Computed values

When NaZnF3 (space group Pnma) (+3% biaxial strain in the (001) plane, other dimensions held) is calculated with PBE, the electron band mass is 0.49 mₑ.

We ran PBE on ilmenite-type SnMnO3 and found that its largest on-site spin moment is 4.020 μ_B.

We ran HSE06 on trigonal InB2N3 (space group #156) and found that its calculated energy band gap is 0.61 eV.

When rhombohedral zinc zirconium hydride ZnZrH6 (space group #166) (at 20 gigapascals) is calculated with PET-OMat-S (machine-learned potential), the atomic volume is 6.0 Å^3/atom.

When a 2D form of ordered W0.5Mo0.5Se2 is calculated with optB88-vdW, the lowest zone-center optical phonon frequency (negative if imaginary) is 99.30 cm^-1.

When NbHfSTe3 (space group P3m1) is calculated with r2SCAN+rVV10, the crystallographic density D_x is 7.048 g/cm^3, the average nearest-neighbour interatomic distance is 2.735 Å, the a-axis lattice constant is 3.700 Å, the c is 13.64 Å and the mean Hf-site bond distance (CN = 6) is 2.725 Å.

When orthorhombic Al3P2As (space group #44) is calculated with MACE-MPA-0 (machine-learned potential) (remark: without LO-TO splitting), the highest Γ-point phonon frequency is 412 cm^-1.

When NiAs-type VP is calculated with LDA, the atomic volume is 12.7 Å^3/atom. As measured, it has a volume of 13.62 Å³/atom (diffraction).

When cubic ZrO2 (space group Fm-3m) is calculated with PBE0@PBE, the calculated energy band gap is 6.04 eV. As measured, it has a band gap of 5.8 eV (cubic fluorite, indirect).

We ran LDA (VWN) on tetragonal Mn-Fe compound MnFe3 (space group #123) (+3% equibiaxial strain in (100)) and found that its electronic density of states near the Fermi level (within about 0.2 eV) is 1.125 states/eV per atom, its mean Fermi velocity ⟨v_F⟩ is 2.448 10⁵ m/s, its spin polarisation of the electronic states near the Fermi level is 37.59 % and its largest on-site spin moment is 2.322 μ_B.

We ran PBEsol on tetragonal Zn3P2 (-2% equibiaxial strain in (100)) and found that its c is 11.00 Å, its crystallographic density D_x is 4.914 g/cm^3, its average nearest-neighbour interatomic distance is 2.325 Å, its d_min(Zn–first shell) is 2.290 Å, its maximum first-shell bond length around zinc is 2.539 Å and its (100) out-of-plane strain is 1.485 %. Measurements on unstrained Zn3P2 (P42/nmc) find a density of 4.55 g/cm³ (288 to 298 K). Measurements on unstrained Zn3P2 (tetragonal, Zn3P2 type (D5_9), P42/nmc) find a = 8.113, c = 11.47 Å (single crystal, single-crystal X-ray diffraction).

When alpha-WO3 (space group #129) (+2% [110] uniaxial strain) is calculated with PBEsol, the a-axis lattice constant is 5.395 Å, the c is 3.883 Å, the crystallographic density D_x is 6.814 g/cm^3, the average nearest-neighbour interatomic distance is 1.849 Å, the d_min(W–first shell) is 1.781 Å and the maximum first-shell bond length around tungsten is 2.101 Å. Measurements on unstrained WO3 (P21/c) find a density of 7.27 g/cm³ (X-ray density). Measurements on unstrained WO3 (P4/nmm) find a = 5.303, c = 3.935 Å (diffraction).

We ran PW91 on monoclinic Au-Cu-Sn compound AuCu3Sn4 (space group #10) (+1.5% biaxial strain parallel to (001), zero out-of-plane strain) and found that its electronic density of states near the Fermi level (within about 0.2 eV) is 0.336 states/eV per atom.

When HgZn4Te5 (space group I-4) is calculated with r2SCAN, the hole eff. mass (directional harmonic avg.) is 0.193 mₑ.

We ran r2SCAN on TeO2 (space group P43212) and found that its calculated direct gap E_g,dir is 3.372 eV. In the lab, TeO2 (P43212) shows a smallest direct gap of 3.79 eV (alpha-TeO2 (paratellurite), powder, diffuse reflectance spectroscopy).

We ran PET-OMat-S+D3(BJ) (machine-learned potential) on monoclinic indium gallium aluminum phosphide InGaAlP3 (space group #8) and found that its incompressibility is 77 GPa.

We ran LDA on InAl2BAs4 (space group P3m1) and found that its enthalpy of formation is -0.08 eV per atom.

We ran PET-MAD-S 1.6+D3(BJ) (machine-learned potential) on Y3In5N8 (space group Cmm2) and found that its incompressibility is 169 GPa.

When trigonal magnesium cadmium zinc selenide MgCdZnSe3 (space group #156) is calculated with PBEsol, the calculated energy band gap is 0.83 eV.

We ran PET-OMAD-S (machine-learned potential) on trigonal SiC (space group #156) and found that its atomic volume is 10.3 Å^3/atom. Experiment gives SiC (R3m) a volume of 10.36 Å³/atom (diffraction).

When trigonal InBPAs (space group #156) is calculated with LDA, the electronic density of states near the Fermi level (within about 0.2 eV) is 0.079 states/eV per atom, the arithmetic mean of the Voigt and Reuss shear moduli is 48.58 GPa, the Hill-averaged Young's modulus is 122.9 GPa, the C11 is 138.3 GPa, the C12 is 49.69 GPa and the C13 is 45.36 GPa.

When SnSi3Ge4 (space group I212121) is calculated with PET-MAD-S 1.6 (machine-learned potential), the atomic volume is 23.0 Å^3/atom.

When orthorhombic ordered TiSe0.5S0.5 (space group #25) (+2.4% equibiaxial strain in (010)) is calculated with PBEsol, the calculated energy band gap is 0.00 eV.

We ran PBEsol on tetragonal In2ZnGeO6 (space group #87) and found that its enthalpy of formation is -1.42 eV per atom.

We ran MACE-MPA-0 (machine-learned potential) on tetragonal zirconium molybdenum carbide ZrMoC2 (space group #123) and found that its enthalpy of formation is -0.30 eV per atom.

We ran GW (G0W0 from LDA) on TlCaBr3 (space group Pm-3m) and found that its calculated direct gap E_g,dir is 5.518 eV.

When NaHSeO4 (space group P21/c) (+2.4% uniaxial strain along [001], other dimensions held) is calculated with r2SCAN, the calculated direct gap E_g,dir is 4.407 eV.

We ran HSE06@PBE on monoclinic ordered Sn0.5Si0.5O2 (space group #5) (+3% [001] uniaxial strain) and found that its calculated direct gap E_g,dir is 4.811 eV.

We ran PBE+D3 on InGa7Se4S4 (space group Cm) (-1% uniaxial strain along [010]) and found that its calculated energy band gap is 1.02 eV.

We ran LDA on monoclinic InAl7N4P4 (space group #8) (+3% equibiaxial strain in (010)) and found that its atomic volume is 15.6 Å^3/atom.

When InTe (space group R3m) is calculated with SevenNet-0+D3(BJ) (machine-learned potential), the C44 is 3.17 GPa.

We ran PBEsol on trigonal hafnium tungsten zirconium carbide Hf3W3Zr2C4 (space group #156) (+1.2% equibiaxial strain in (0001)) and found that its atomic volume is 14.8 Å^3/atom.